W2Mo2SSe7 (Pm) (+1.5% biaxial strain in the (001) plane) was studied in GFN1-xTB (tight binding) (remark: doubtful: it relaxed to a cell whose proportions differ from the given one's by over 8%), where its volume equals 20 Å³ per atom. In4SSe2Te (P3m1, No. 156) was studied in r2SCAN+D3(BJ) (remark: doubtful: it includes the strain energy of another functional's geometry), where its formation energy equals -0.6 eV per atom. Ge3As4 (Fd-3m) was studied in SevenNet-0 (machine-learned potential) (remark: without LO-TO splitting), where its highest zone-center phonon frequency equals 206 cm⁻¹. CdMgAl4O8 (F-43m) was studied in SevenNet-l3i5 (machine-learned potential), where its formation energy equals -2.7 eV per atom. Within PET-OMat-S (machine-learned potential), hcp In (P63/mmc, No. 194) (started as hcp) is found to have an energy relative to the bcc structure of -7.19 meV/atom. Ni4Pd5Ta2Ti (I4/mmm, No. 139) was studied in GGA-PBE, where its volume equals 14 Å³ per atom. Co2Fe2Mn (Imm2, No. 44) was studied in GGA-PBEsol (remark: doubtful), where its volume equals 10 Å³ per atom. Within PET-OMAD-S (machine-learned potential), Au5Ba (P6/mmm, No. 191) (+4.5% uniaxial strain along [1-100]) is found to have an energy relative to the unstrained cell of 8.783 meV/atom and a uniaxial stress, positive in tension of 2.745 GPa. Within PBE+D3(BJ), Bi2Sb2Se3Te3 (R3m, No. 160) is found to have a lattice constant a of 4.206 Å, a lattice constant c of 58.29 Å, a density of 7.147 g/cm³, a mean distance to the nearest neighbour of 2.982 Å, a shortest distance from Sb to its first shell of neighbours of 2.980 Å and a longest distance from Sb to its first shell of neighbours of 3.017 Å. Mo2Si6W (C222, No. 21) (-1.5% biaxial strain in the (010) plane) was studied in SevenNet-0 (machine-learned potential), where its energy relative to the unstrained cell equals 4.107 meV/atom and its mean in-plane stress, positive in tension equals -3.262 GPa. Within PET-OMAD-S (machine-learned potential), rutile GeO2 (P42/mnm, No. 136) (-1.2% uniaxial strain along [001]) (remark: without LO-TO splitting) is found to have a highest zone-center phonon frequency of 813 cm⁻¹. Experiment gives unstrained GeO2 (rutile, P42/mnm) a highest zone-centre phonon of 870 cm⁻¹ (single crystal, B2g, Raman). Within GFN1-xTB (tight binding), pilsenite (Bi4Te3) is found to have a volume of 31 Å³ per atom. As measured, Bi4Te3 (R-3m) has a volume of 34.22 Å³/atom (diffraction). TaMo (P4/nmm) was studied in LAK, where its formation energy equals -0.1 eV per atom. Bi2ScAlO6 (P4/mmm) (at 6 GPa) was studied in GGA-PBEsol, where its change in volume equals -3.074 %. Within GGA-PBEsol, ordered CuCl0.5Br0.5 (Amm2, No. 38) is found to have a volume of 17 Å³ per atom. CaHfO6PbTi (I-4, No. 82) was studied in MACE-MPA-0 (machine-learned potential), where its volume equals 13 Å³ per atom.